{"formula": "Sn2NbSe2S4", "sg": "C2/m, no. 12", "xc": "HSE06+D3(BJ)", "volume [A^3/atom]": 22}
{"formula": "HgZn2Te3", "sg": "Imm2", "xc": "AM05", "calculated band gap [eV]": 0.5}
{"formula": "ZrHf2GeSe8", "sg": "Cmmm, no. 65", "xc": "HSE06", "calculated band gap [eV]": 0.0}
{"formula": "AgNiBa6", "sg": "P-31c, no. 163", "xc": "r²SCAN", "B_0 [GPa]": 12}
{"formula": "RhAgCu5Al", "sg": "Pmm2", "case": "+1.12% shear strain between [010] and [001]", "xc": "N12", "electronic DOS in a window of about ±0.2 eV centered on the Fermi energy [states/eV per atom]": 0.389}
{"formula": "C4H6N4O3Se2", "sg": "P-1, no. 2", "xc": "r2SCAN+rVV10", "average electron effective mass [m_0]": 2.61}
{"formula": "K2MgSiTeSe3", "sg": "Cm, no. 8", "xc": "LDA", "remark": "doubtful", "direction-averaged hole mass m_h (harmonic mean) [m_0]": 0.724}
{"formula": "Cs2SiH6", "sg": "Fm-3m, no. 225", "xc": "HSE06", "calculated band gap [eV]": 3.4}
{"formula": "InZn2Sb2", "sg": "I4/mmm, no. 139", "case": "-1.2% (110) biaxial strain", "xc": "HSE06", "volume [A^3/atom]": 25}
{"formula": "CO2", "sg": "Cc", "xc": "TPSS", "formation energy [eV per atom]": -0.8}
{"formula": "Pd2Pt5Cd", "sg": "I4/mmm, no. 139", "case": "strained +3.6% in shear between [001] and [100]", "xc": "r²SCAN", "electronic DOS in a window of about ±0.2 eV centered on the Fermi energy [states/eV per atom]": 1.092, "shear stress [GPa]": 2.743}
{"formula": "HfLi2F6", "sg": "P-31m, no. 162", "xc": "GW (G0W0 from r2SCAN)", "calculated band gap [eV]": 12.1}
{"formula": "C2Cl16Si6", "sg": "P-1, no. 2", "case": "at p = 4.5 GPa", "xc": "r2SCAN+rVV10", "calculated E_g^dir [eV]": 4.866}
{"formula": "Hg2BeTe2Se", "sg": "Cm, no. 8", "xc": "PBEsol", "volume [A^3/atom]": 28}
{"formula": "C6Cl4O2", "sg": "P21/c", "case": "at 4.5 GPa", "xc": "HSE06+D3(BJ)", "remark": "doubtful", "average electron effective mass [m_0]": 2.22}
{"formula": "GaMo3C2", "sg": "P63/mmc, no. 194", "xc": "SevenNet-0 (machine-learned potential)", "formation energy [eV per atom]": -0.1}
{"formula": "Sn2InAu9", "sg": "P-6m2, no. 187", "xc": "r²SCAN", "remark": "doubtful: two programs disagree under PBEsol", "c-axis lattice parameter [Å]": 22.32}
{"formula": "NiAg", "sg": "P4/mmm, no. 123", "xc": "EAM (force field)", "lowest q = 0 optical phonon frequency ν_opt (minus sign if imaginary) [1/cm]": 148.1}
{"formula": "ordered Ag2Cd0.5Hg0.5Br4", "sg": "Amm2, no. 38", "xc": "r²SCAN", "optical absorption threshold at 10 per micron [eV]": 3.198, "reflectance at 589 nm [%]": 13.78, "n at 589 nm": 2.162, "extinction coefficient at 589 nm": 0.176, "n at 193 nm": 2.185, "extinction coefficient at 193 nm": 0.561}
{"formula": "cubic perovskite AlLaO3", "xc": "revM06", "calculated E_g^dir [eV]": 6.957, "measured": "AlLaO3 (perovskite, R-3c): band gap = 5.6 eV"}
{"formula": "Ni4PdCoPt2Si4", "sg": "Amm2, no. 38", "case": "-1% (001) biaxial strain", "xc": "SOGGA11", "volume [A^3/atom]": 13}
{"formula": "ZnSr2H6", "sg": "P-3m1, no. 164", "xc": "M06-SX", "volume [A^3/atom]": 12}
{"formula": "tetragonal rutile VO2", "case": "uniaxial strain ε = +1.5% along [110]", "xc": "r²SCAN", "volume [A^3/atom]": 10, "measured": "unstrained VO2 (P42/mnm): volume = 9.77 Å³/atom (diffraction)"}
{"formula": "Nb5Se4", "sg": "I4/m, no. 87", "case": "strained +1.5% in shear between [001] and [100]", "xc": "PBEsol", "electronic DOS in a window of about ±0.2 eV centered on the Fermi energy [states/eV per atom]": 0.544, "energy relative to the unstrained structure [meV/atom]": 1.017, "shear stress [GPa]": 1.172}
{"formula": "Pt2Cu7", "sg": "Immm", "xc": "HSEsol", "volume [A^3/atom]": 12}
{"formula": "KInSe", "sg": "Cmcm", "xc": "vdW-DF", "remark": "doubtful: so small a gap may close between the k-points", "calculated band gap [eV]": 0.1}
{"formula": "ordered Zn0.75Cd0.25S0.5Se0.5", "sg": "R-3m, no. 166", "xc": "PBEsol", "volume [A^3/atom]": 18}
{"formula": "TaBaAs2", "sg": "P63/mmc, no. 194", "xc": "PBEsol", "formation energy [eV per atom]": -0.7}
{"formula": "β-NaFeO2-type MgSiN2", "xc": "PBEsol", "direction-averaged hole mass m_h (harmonic mean) [m_0]": 1.404}
{"formula": "Ni2PdMn3Fe6", "sg": "P4/mmm, no. 123", "case": "at the lattice parameters of Fe6Pt3PdNi2", "xc": "PBEsol", "electronic DOS in a window of about ±0.4 eV centered on the Fermi energy [states/eV per atom]": 1.093, "near-E_F spin polarization [%]": -18.63, "largest local magnetic moment (spin contribution) [Bohr magnetons]": 3.098}
{"formula": "CuSr2Ge", "sg": "R3m, no. 160", "xc": "MACE-MPA-0 (machine-learned potential)", "Hill shear modulus [GPa]": 12.93, "polycrystalline Young's modulus (Hill) [GPa]": 32.78, "c11 [GPa]": 61.02, "c12 [GPa]": 12.35, "c13 [GPa]": 11.18, "c33 [GPa]": 31.07}
{"formula": "CdSe", "sg": "P63/mmc", "xc": "MN15-L", "calculated E_g^dir [eV]": 1.152, "measured": "CdSe (hexagonal, P63mc): band gap = 1.74 eV"}